Task: estimate the DFT (r2SCAN) result for SbTaC2 (P63mc).
Answer: ρ$_{calc}$ 6.888 g/cc, average nearest-neighbor distance 2.101 angstrom, cell length a 3.391 angstrom, unit-cell parameter c 15.82 angstrom and ⟨d⟩ from the Ta site to its 4 NNs 2.052 angstrom

Q: What does SevenNet-0 (machine-learned potential) give for Li$_2$SrMgP$_2$O$_8$ (P$\bar{3}$, no. 147)?
A: The C$_{44}$ is 49.22 GPa, the Poisson's ratio (Hill) is 0.269, the polycrystalline longitudinal sound velocity is 6.599 km/s, the polycrystalline transverse sound velocity is 3.711 km/s and the elastic Debye temperature θ$_D$ is 551.6 K.

Task: estimate the GFN1-xTB (tight binding) result for Ga$_2$Al$_2$SbPAs$_2$ (Ama2, no. 40).
Answer: polycrystalline longitudinal sound velocity 4.739 km/s, polycrystalline transverse sound velocity 2.423 km/s and elastic Debye temperature θ$_D$ 282.3 K

Q: What does DFT-LDA give for VZn$_2$Al (P4/mmm, no. 123) (remark: without LO-TO splitting)?
A: The highest-frequency Γ mode without LO–TO splitting is 352 cm^-1.

Q: What does DFT (r2SCAN) give for LiInOTe (Pmm2, no. 25) ((001) biaxial strain, ε$_∥$ = -2.25%, ε$_⊥$ = 0) (remark: doubtful: it relaxed to a cell whose proportions differ from the given one's by over 8%)?
A: The lowest zone-center optical phonon frequency (negative if imaginary) is 58.99 cm^-1.

Q: What does PET-MAD-S 1.6 (machine-learned potential) give for MoWN$_2$ (P$\bar{6}$m2, no. 187) (ε$_{biax}$ = +1.6% in the (10$\bar{1}$0) plane)?
A: The volume is 10.3 Å^3/atom.

Task: estimate the SevenNet-l3i5+D3(BJ) (machine-learned potential) result for InGaPAs (Pmm2, no. 25) (-1.2% uniaxial deformation along [010]).
Answer: volume 24.0 Å^3/atom

Task: estimate the DFT (PBEsol) result for a sheet of WSeTe (+2% uniaxial strain in its plane, at right angles to a shortest lattice vector, other dimensions held).
Answer: hole eff. mass (directional harmonic avg.) 0.425 mₑ, ΔE vs. the undeformed cell 4.147 meV/atom and uniaxial stress as force per unit width (positive for tension) 2.097 N/m

Q: What does DFT (PBEsol) give for In$_4$AlP$_2$Sb$_3$ (R3m, no. 160) ((0001) biaxial strain, ε$_∥$ = +2.25%, ε$_⊥$ = 0)?
A: The average nearest-neighbor distance is 2.678 angstrom, the d$_{min}$(In–first shell) is 2.554 angstrom and the first-shell In bond distance (max.) is 2.829 angstrom.

Q: What does DFT (PBEsol) give for B3 TiC?
A: The G$_H$ is 33.69 GPa, the isotropic Young's modulus in the Voigt–Reuss–Hill (VRH) scheme is 94.93 GPa, the C$_{11}$ is 194.5 GPa, the C$_{12}$ is 162.8 GPa and the C$_{44}$ is 55.55 GPa.
Experimentally, TiC (Fm-3m) has a shear modulus of 193 GPa (298 K) and a Young's modulus of 448 GPa (bulk value).

Task: estimate the r²SCAN+D3(BJ) result for Na$_4$SrTe$_2$F$_2$ (P4/mmm, no. 123).
Answer: electron band mass 0.42 mₑ

Q: What does PET-OMAD-S (machine-learned potential) give for TiO$_2$(B) (-1% uniaxial deformation along [010])?
A: The volume is 11.7 Å^3/atom.
Experiment gives unstrained TiO2 (P42/mnm) a volume of 10.39 Å³/atom (300 K, diffraction).

Q: What does DFT (PBE) give for cubic BP (ε$_{biax}$ = -1.5% in the (111) plane)?
A: The ΔE vs. the undeformed cell is 7.526 meV/atom and the direction-averaged in-plane stress σ$_{ip}$ (positive for tension) is -7.055 GPa.

Task: estimate the PET-OMAD-S+D3(BJ) (machine-learned potential) result for BiSbSe2Te (R3m).
Answer: volume 27.2 Å^3/atom

Q: What does DFT (PBE) give for alpha-Zr (P63/mmc) (+3% biaxial strain in the (10-10) plane) (remark: doubtful)?
A: The average v$_F$ is 2.829 10⁵ m/s and the ΔE vs. the undeformed cell is 18.97 meV/atom.

Task: estimate the DFT (PBE) result for Ca2Ni2ZnPb6 (Cmcm).
Answer: cell length a 6.567 angstrom, lattice parameter b 26.98 angstrom and unit-cell parameter c 6.570 angstrom

Task: estimate the DFT (PBE) result for rhombohedral Sb (R$\bar{3}$m, no. 166) (at 2 gigapascals) (remark: doubtful).
Answer: average DOS within approximately ±0.2 eV of the Fermi level 0.082 states/eV per atom

Task: estimate the WC result for hexagonal ZnSe.
Answer: volume 23.0 Å^3/atom
Measurements on it find a volume of 22.39 Å³/atom (diffraction).

Task: estimate the MACE-MPA-0 (machine-learned potential) result for LiBiO$_3$ (R3c, no. 161).
Answer: G$_H$ 50.32 GPa, isotropic Young's modulus in the Voigt–Reuss–Hill (VRH) scheme 124.9 GPa, C$_{11}$ 143.4 GPa, C$_{12}$ 41.23 GPa, C$_{13}$ 50.04 GPa and C$_{33}$ 155.4 GPa

Task: estimate the DFT (PBEsol) result for SiGe (R3m, no. 160) (ε$_{biax}$ = -0.5% in the (11$\bar{2}$0) plane).
Answer: hole eff. mass (directional harmonic avg.) 0.128 mₑ, ΔE vs. the undeformed cell 0.616 meV/atom and direction-averaged in-plane stress σ$_{ip}$ (positive for tension) -0.931 GPa

Q: What does MACE-MPA-0 (machine-learned potential) give for Pb$_2$HfZrO$_6$ (P4/mmm, no. 123)?
A: The formation energy per atom is -2.62 eV/atom.

Task: estimate the rSCAN result for Al$_2$TeSe (P$\bar{6}$m2, no. 187).
Answer: hole eff. mass (directional harmonic avg.) 0.434 mₑ

Q: What does SevenNet-0 (machine-learned potential) give for PbTeO$_3$ (P2$_1$/m, no. 11) (+1% uniaxial deformation along [010])?
A: The volume is 18.1 Å^3/atom.
When unstrained PbTeO3 (C2/c) is measured, the volume is 17.79 Å³/atom (diffraction).

Q: What does DFT (r2SCAN) give for GeSiO4 (P2) (-0.5% uniaxial strain along [001])?
A: The cell length a is 5.533 angstrom, the lattice parameter b is 4.957 angstrom, the unit-cell parameter c is 8.549 angstrom, the ρ$_{calc}$ is 3.499 g/cc, the average nearest-neighbor distance is 1.651 angstrom and the d$_{min}$(O–first shell) is 1.616 angstrom.